Simulation summary

| crystal | symmetry | system | method | result | experiment |
|---|---|---|---|---|---|
| hexagonal YTiB₄ | P6/mmm, No. 191 | - | r²SCAN | density 4.90 g/cm³; energy above competing phases 41 meV/atom; cohesive energy 6.43 eV/atom; states at Fermi level 0.24 per eV per atom | - |
| cubic CaGa₂O₄ | Fd3̄m, No. 227 | no spin | r²SCAN | volume 11.7 Å³ per atom | CaGa2O4 (P21/c): volume 13.29 Å³/atom (diffraction) |
| rock salt AgCl | - | - | diffusion Monte Carlo on cohesion (with LDA's fixed nodes) | cohesive energy by diffusion Monte Carlo 2.62 eV per atom | cohesive energy 127.5 kcal/mol (NaCl type) |
| rhombohedral KPbF₃ | R3c, No. 161 | compare: mixture | LDA | volume in LDA 17.87 Å³ per atom; formation energy in LDA -2.651 eV per atom | - |
| monoclinic Bi₂PtO₂Br₄ | C2/m, No. 12 | - | HSE | calculated band gap 2.22 eV | - |
| triclinic RbP₃O₈ | P1, No. 1 | - | r²SCAN | volume 18.5 Å³ per atom | - |
| rhombohedral MnCo₃NiGa₃ | R3̄m, No. 166 | - | GGA-PBE | net moment 0.67 μB per atom | - |
| monoclinic RbCd₃RhO₅ | P2/m, No. 10 | - | HSE | calculated least direct gap 1.22 eV | - |